BaCa4Cd [P4/mmm], +1.5% biaxial strain in the (001) plane; PET-OMAD-S (machine-learned potential); volume per atom: 39 A^3/atom
tetragonal HfNb3Zn4 [I4/mmm]; MACE-MPA-0 (machine-learned potential); Voigt–Reuss–Hill shear modulus: 58.44 GPa; Hill Young's modulus EH: 154.4 GPa; stiffness matrix element C11: 221.8 GPa; stiffness matrix element C12: 105.1 GPa; stiffness matrix element C13: 121.6 GPa; stiffness matrix element C33: 166.3 GPa
trigonal NbWSi2C4 [P3m1]; PBEsol; D(E) averaged from about 0.2 eV below to about 0.2 eV above EF: 0.352 states/eV per atom; Voigt–Reuss–Hill shear modulus: 54.18 GPa; Hill Young's modulus EH: 150.3 GPa; stiffness matrix element C11: 366.1 GPa; stiffness matrix element C12: 125.1 GPa; stiffness matrix element C13: 140.9 GPa
cubic hafnium(IV) nitride, -1.5% uniaxial strain along [110]; HSE06; volume per atom: 11 A^3/atom [expt.: unstrained Hf3N4 (I-43d): volume = 10.75 Å³/atom (diffraction)]
monoclinic K2ThI2Br4 [C2/m]; LAK (remark: doubtful: it includes the strain energy of another functional's geometry); E_mix (ref. K2ThI6 and K2ThBr6, both P-31m): -0.595 meV/atom
tetragonal MnBeGeSiAs4 [I-4]; HISS; net magnetic moment μ: 0.6 μB/atom
cubic Ag2SnH6 [Fm-3m]; HSE06 (remark: doubtful: it includes the strain energy of another functional's geometry); formation energy: 0.8 eV atom⁻¹
La2NSeF [C2/m]; mTASK; calculated band gap Eg: 3.6 eV
Ir4Sb4Se3S [R3]; PBEsol; lowest zone-center optical phonon frequency (negative if imaginary): 100.2 1/cm
rhombohedral zinc oxide [R3m]; LDA (remark: without LO-TO splitting); highest phonon wavenumber at q = 0 (without LO–TO splitting): 586 1/cm [expt.: ZnO (P63mc): highest zone-centre phonon = 551.7 cm⁻¹ (single crystal, 10 K, inelastic neutron scattering)]
BaSrLuBiO6 [F-43m]; r2SCAN+D3(BJ); maximum phonon frequency at Γ (simulation cell): 744.1 1/cm
tetragonal KCoO2 [P4/nmm], -1% biaxial strain in the (001) plane; LDA (remark: not the ground state); net magnetic moment μ: 1.0 μB/atom
trigonal BeZn3Se3Te [P3m1]; r2SCAN; formation energy: -0.7 eV atom⁻¹
TiPt2Se6 [P-3m1], at 6 GPa; HSE06+D3(BJ); D(E) averaged from about 0.2 eV below to about 0.2 eV above EF: 0.161 states/eV per atom
chalcopyrite copper aluminum disulfide, at 2 GPa; PBEsol; calculated band gap Eg: 1.9 eV [expt.: CuAlS2 (chalcopyrite, I-42d) at ambient pressure: band gap = 3.5 eV (direct)]
rhombohedral Cd3HgS2Te2 [R3m]; PET-OMAD-S (machine-learned potential); formation energy: -0.4 eV atom⁻¹
Y3InO [Pm-3m], on the lattice of Y3AlO; PBEsol; electron-phonon coupling constant λ: 0.297; conduction-electron mean free path at 300 K: 7.858 nm
orthorhombic ScSn [Cmcm]; r2SCAN; volume per atom: 24 A^3/atom
Pb5C2Ge3 [R3m], at 4 GPa; optB86b-vdW; volume per atom: 25 A^3/atom
tetragonal BeHgSn2As4 [I-4]; PBEsol; bulk elastic modulus: 61 GPa
SrGeNb2O8 [C2/m], -3% biaxial strain in the (001) plane; r2SCAN; lowest zone-center optical phonon frequency (negative if imaginary): 35.57 1/cm
tetragonal K2CdTiO4 [I-4]; PBEsol; static dielectric constant: 10
trigonal In2AlP2Sb [P3m1]; r2SCAN (remark: doubtful); κL along the c axis at 300 K: 29.62 W/m-K
tetragonal KCsAl2Si2 [P4mm]; mBEEF; formation energy: -0.1 eV atom⁻¹
cubic MoPt3 [Pm-3m]; r2SCAN; ρ_calc: 18.35 g/cm³; mean NN distance: 2.793 Å; length of lattice vector a: 3.950 Å; avg. NN distance at the Mo site (12 neighbors): 2.793 Å
rhombohedral Mg4Rh3Ir [R-3m]; PET-OMat-S (machine-learned potential); stiffness matrix element C44: 50.90 GPa; Voigt-Reuss-Hill Poisson ratio ν_VRH: 0.290; vL (polycrystal): 4.909 km s⁻¹; aggregate shear-wave velocity VS: 2.669 km s⁻¹; θD^el: 357.8 K
tetragonal K4Na4SOSe2 [I4mm]; HSE06; formation energy: -1.1 eV atom⁻¹
monoclinic MnGaP2O8 [C2]; PBEsol; formation energy: -2.1 eV atom⁻¹
orthorhombic AlBiO4 [Cmmm]; HSE12; volume per atom: 11 A^3/atom
monoclinic BaAu2Sn2 [P21/m]; r2SCAN; bulk elastic modulus: 66 GPa
ScPtGa [P63/mmc], on the lattice of TiPtGa; HSE06; lowest zone-center optical phonon frequency (negative if imaginary): 91.70 1/cm
Sr2Cu [I4/mcm]; PBEsol; D(E) averaged from about 0.2 eV below to about 0.2 eV above EF: 0.845 states/eV per atom; Voigt–Reuss–Hill shear modulus: 11.25 GPa; Hill Young's modulus EH: 28.97 GPa; stiffness matrix element C11: 44.10 GPa; stiffness matrix element C12: 12.55 GPa; stiffness matrix element C13: 13.25 GPa